PBEsol gives TaNbAsP (Cm) (under uniaxial strain of +0.75% in the [010] direction) an a-axis lattice constant of 11.91 Å, a lattice parameter b of 3.388 Å, a cell parameter along the c axis of 10.12 Å, a crystal density of 9.645 g/cm3, a mean nearest-neighbour (NN) spacing of 2.538 Å and a shortest Ta nearest-neighbour distance of 2.500 Å.
As measured, unstrained MgGd2Ge2 (P4/mbm) has a = 7.29, c = 4.28 Å (X-ray diffraction). PBE predicts that MgGd2Ge2 (P4/mbm) (+1.5% uniaxial strain along [001]) has an a-axis lattice constant of 7.315 Å, a cell parameter along the c axis of 4.353 Å, a crystal density of 6.902 g/cm3, a mean nearest-neighbour (NN) spacing of 2.799 Å, a shortest Ge nearest-neighbour distance of 2.549 Å and a distance from germanium to the furthest atom in its first coordination sphere of 2.549 Å.
Measurements on unstrained CdAs2 (I4122) find a = 7.95, c = 4.67 Å (powder, X-ray diffraction). Measurements on unstrained CdAs2 (tetragonal, I4122) find a density of 5.8 g/cm³. PBEsol gives CdAs2 (I4122) (biaxial ε_∥ = +3%, (001) plane) an a-axis lattice constant of 8.182 Å, a cell parameter along the c axis of 4.556 Å, a crystal density of 5.711 g/cm3, a mean nearest-neighbour (NN) spacing of 2.541 Å, a shortest Cd nearest-neighbour distance of 2.713 Å and a distance from cadmium to the furthest atom in its first coordination sphere of 2.713 Å.
PBEsol predicts that Li2NbBiO6 (R3) (biaxial ε_∥ = +2%, (0001) plane) has an a-axis lattice constant of 5.493 Å, a cell parameter along the c axis of 30.54 Å, a crystal density of 5.141 g/cm3, a mean nearest-neighbour (NN) spacing of 1.964 Å, a shortest O nearest-neighbour distance of 1.848 Å and a distance from oxygen to the furthest atom in its first coordination sphere of 2.332 Å.
PBE predicts that PtNi3Ge4 (Pm) (+4.5% biaxial strain in the (001) plane) has an a-axis lattice constant of 5.713 Å, a lattice parameter b of 3.721 Å, a cell parameter along the c axis of 5.667 Å, a crystal density of 9.121 g/cm3, a mean nearest-neighbour (NN) spacing of 2.418 Å and a shortest Ge nearest-neighbour distance of 2.359 Å.
PBE predicts that Ni3In2Sb2 (Cm) has an a-axis lattice constant of 12.39 Å, a lattice parameter b of 4.069 Å, a cell parameter along the c axis of 5.291 Å, a crystal density of 8.361 g/cm3, a mean nearest-neighbour (NN) spacing of 2.597 Å and a conventional unit-cell parameter β of 104.9 deg.
Experiment gives AgCl (chlorargyrite, Fm-3m) a density of 5.55 g/cm³. PBEsol gives AgCl (P63mc) an a-axis lattice constant of 4.196 Å, a cell parameter along the c axis of 6.670 Å, a crystal density of 4.679 g/cm3 and a mean nearest-neighbour (NN) spacing of 2.542 Å.
PBEsol gives BaPbZr2O6 (Amm2) (biaxial ε_∥ = +4.5%, (001) plane) an a-axis lattice constant of 8.701 Å, a lattice parameter b of 6.153 Å, a cell parameter along the c axis of 5.759 Å, a crystal density of 6.710 g/cm3, a mean nearest-neighbour (NN) spacing of 2.193 Å and a shortest Zr nearest-neighbour distance of 2.068 Å.